Ca3Mg2Al (P4/mmm) by BEEF-vdW → atomic volume 29.4 Å³/atom
orthorhombic ScHf2N (Cmmm) by PET-MAD-S 1.6 (machine-learned potential) → atomic volume 17.7 Å³/atom
tetragonal CoGa2 (P4/mmm), +2% (110) biaxial strain by DFT (PBEsol) → atomic volume 14.8 Å³/atom
tetragonal Sc2AsN (P4/mmm) by r2SCAN meta-GGA → atomic volume 16.3 Å³/atom
monoclinic magnesium metastannate (MgSnO3) (P21/m) by HSE06 hybrid DFT → atomic volume 13.0 Å³/atom
rhombohedral BeZn4Se5 (R3m) by DFT (PBEsol) → atomic volume 21.3 Å³/atom
monoclinic PbSn5S6 (C2/m) by MACE-MPA-0 (machine-learned potential) → atomic volume 25.5 Å³/atom
monoclinic ZnCd3SSe2Te (Cm) by Stillinger-Weber (force field) → atomic volume 27.0 Å³/atom
tetragonal BaSiN2 (I-42d), +2.4% (110) biaxial strain by SCAN → atomic volume 14.6 Å³/atom [experiment: unstrained BaSiN2 (Cmce): volume = 15.09 Å³/atom (150 K, diffraction)]
CaAgAsO4 (I-4) by r2SCAN meta-GGA → atomic volume 17.7 Å³/atom
rhombohedral CaPS3 (R-3) by DFT-LDA → atomic volume 22.0 Å³/atom
Cs2NaP (P63/mmc) by r2SCAN meta-GGA → atomic volume 39.3 Å³/atom
monoclinic ScGaO3 (C2/m) by r2SCAN meta-GGA → atomic volume 12.2 Å³/atom
rhombohedral MgCd2CoO4 (R3m) by PET-OMat-S (machine-learned potential) (remark: not the ground state) → atomic volume 14.6 Å³/atom
tetragonal BaSrZn2 (P4/mmm) by PET-MAD-S 1.6 (machine-learned potential) → atomic volume 31.4 Å³/atom
rhombohedral Al2W5 (R-3m) by DFT-LDA → atomic volume 15.1 Å³/atom
tetragonal AgRb2VO4 (I-42m), at p = 2.5 GPa by PET-MAD-S 1.6+D3(BJ) (machine-learned potential) → atomic volume 17.6 Å³/atom
rhombohedral Mg3ZnSe4 (R-3m), at p = 10 GPa by PET-OMat-S (machine-learned potential) → atomic volume 18.2 Å³/atom
monoclinic Cd8S6TeSe (Pm) by DFT (PBEsol) → atomic volume 26.2 Å³/atom
tetragonal CaMg2Ga2 (I4/mmm) by PET-OMat-S (machine-learned potential) → atomic volume 23.0 Å³/atom
trigonal MgAgCl3 (P-31m), +2.4% (11-20) biaxial strain by r2SCAN meta-GGA → atomic volume 23.9 Å³/atom
cubic Ca3InN (Pm-3m) by HSE06 hybrid DFT → atomic volume 24.1 Å³/atom
YGaO2S (P4mm) by SevenNet-0 (machine-learned potential) → atomic volume 16.0 Å³/atom
tetragonal Li2AuH5 (I4mm) by MS2 → atomic volume 9.5 Å³/atom
trigonal antimony sulphoiodide (SbSI) (P3m1) by PET-OMat-S+D3(BJ) (machine-learned potential) → atomic volume 30.0 Å³/atom [experiment: SbSI (Pnma): volume = 29.49 Å³/atom (diffraction)]
monoclinic La2AlGe (C2) by HSE06 hybrid DFT → atomic volume 28.1 Å³/atom
cubic trimanganese silicide (Mn3Si) (Fm-3m), [001] axis strained uniaxially by -1.2% by r2SCAN meta-GGA (remark: doubtful) → atomic volume 10.8 Å³/atom [experiment: unstrained Mn3Si (Fm-3m): volume = 11.71 Å³/atom (diffraction)]
Ba4MgZn (P4/mmm) by HSE06 hybrid DFT → atomic volume 47.7 Å³/atom
hexagonal SrPd2In (P63/mmc) by PET-OMat-S (machine-learned potential) → atomic volume 24.2 Å³/atom
tetragonal Ca4AsSeSCl (I-4m2), [100] axis strained uniaxially by +1% by r²SCAN+D3(BJ)-ATM → atomic volume 25.0 Å³/atom
tetragonal Sn2NbTe2 (I4/mmm) by r²SCAN+D3(BJ) → atomic volume 25.1 Å³/atom
tetragonal YInN2 (I41/amd) by DFT-LDA → atomic volume 13.1 Å³/atom